First-principles data

ordered VNiSn0.25Si0.75 [P-43m] / LDA / density of states within about 0.4 eV of the Fermi level: 0.959 states/eV per atom / spin polarisation near the Fermi level: 68.77 % / largest spin moment on one atom: 1.072 μB
NiPdGeSi [Pm], uniaxial [100] strain of -1% / r2SCAN / density of states within about 0.4 eV of the Fermi level: 0.272 states/eV per atom / energy relative to the unstrained cell: 0.668 meV/atom / uniaxial stress, positive in tension: -1.537 GPa
Ru3TaO8 [Cmmm] / WC / density of states within about 0.4 eV of the Fermi level: 0.594 states/eV per atom
WMnFe4 [P63mc] / PBE / density of states within about 0.4 eV of the Fermi level: 1.291 states/eV per atom / spin polarisation near the Fermi level: -4.64 % / largest spin moment on one atom: 2.704 μB
VNb3O8 [C222] / r2SCAN / density of states within about 0.4 eV of the Fermi level: 0.252 states/eV per atom / spin polarisation near the Fermi level: -30.26 % / largest spin moment on one atom: 1.445 μB
ordered PdGe0.25Si0.75 [P21/m] / LDA / density of states within about 0.4 eV of the Fermi level: 0.269 states/eV per atom
ordered Hf0.25Zr0.75Se2 [R-3m] / WC / density of states within about 0.4 eV of the Fermi level: 0.403 states/eV per atom
NbW3Se8 [Pmm2], +3.6% uniaxial strain along [100] / r²SCAN+rVV10 / density of states within about 0.4 eV of the Fermi level: 0.241 states/eV per atom
Mo2CrN3 [P-3m1] / LDA / density of states within about 0.4 eV of the Fermi level: 0.586 states/eV per atom
Al4ScLuO8 [C2/m], at the lattice parameters of LuScFe4O8 / r2SCAN (remark: doubtful) / density of states within about 0.4 eV of the Fermi level: 0.282 states/eV per atom
ordered W0.5Mo0.5As0.5P0.5 [Pmm2], uniaxial [010] strain of +1.5% / PBE / density of states within about 0.4 eV of the Fermi level: 0.483 states/eV per atom / energy relative to the unstrained cell: 2.970 meV/atom / uniaxial stress, positive in tension: 3.996 GPa
Al7Ni5Co2 [P2/m], -1.2% equibiaxial strain in (010) / LDA / density of states within about 0.4 eV of the Fermi level: 0.501 states/eV per atom / energy relative to the unstrained cell: 2.096 meV/atom / mean in-plane stress, positive in tension: -2.149 GPa
TiMoN [F222] / PBE (remark: doubtful: the average over energy may be far from the value at the Fermi level itself, and can even change the other way) / density of states within about 0.4 eV of the Fermi level: 0.624 states/eV per atom
PtRu11 [Pmm2], uniaxial [100] strain of -0.75% / PBE / density of states within about 0.4 eV of the Fermi level: 0.904 states/eV per atom / energy relative to the unstrained cell: 1.189 meV/atom / uniaxial stress, positive in tension: -3.561 GPa
ordered W0.75Mo0.25Si2 [C2/m], pressure: 2 GPa / SCAN / density of states within about 0.4 eV of the Fermi level: 0.092 states/eV per atom
AgCaO2 [Cmme] / PBE / density of states within about 0.4 eV of the Fermi level: 0.214 states/eV per atom
W3TaS4Se4 [P3m1], [1-100], [11-20] shear strain component = +2.4% / GFN1-xTB (tight binding) / density of states within about 0.4 eV of the Fermi level: 0.289 states/eV per atom / energy relative to the unstrained cell: 2.327 meV/atom / shear stress: 1.759 GPa
Mn2AuPd [Pmmm] / r2SCAN / density of states within about 0.4 eV of the Fermi level: 0.419 states/eV per atom / largest spin moment on one atom: 4.131 μB
InPbO3 [Pm-3m] / PBEsol (remark: doubtful) / density of states within about 0.4 eV of the Fermi level: 0.723 states/eV per atom
perovskite VYO3 [Pnma], initial space group P21/c / PBEsol / density of states within about 0.4 eV of the Fermi level: 0.477 states/eV per atom / spin polarisation near the Fermi level: 97.20 % / largest spin moment on one atom: 1.769 μB / energy relative to the Pnma structure: 0.00 meV/atom; vs observed: ordered moment 1.72 μB (low-temperature perovskite phase (below 75 K), single crystal, for V, neutron diffraction magnetic refinement)
SnVSe4 [Pc] / SCAN / density of states within about 0.4 eV of the Fermi level: 0.388 states/eV per atom / spin polarisation near the Fermi level: 42.19 % / largest spin moment on one atom: 1.621 μB
Pt2LaB [P6222] / PBE / density of states within about 0.4 eV of the Fermi level: 0.327 states/eV per atom
Mn3LaSi2 [P6/mmm], NM calculation / r2SCAN / density of states within about 0.4 eV of the Fermi level: 1.446 states/eV per atom
WS2 [P21/c], uniaxial [001] strain of -2% / PW91 / density of states within about 0.4 eV of the Fermi level: 0.246 states/eV per atom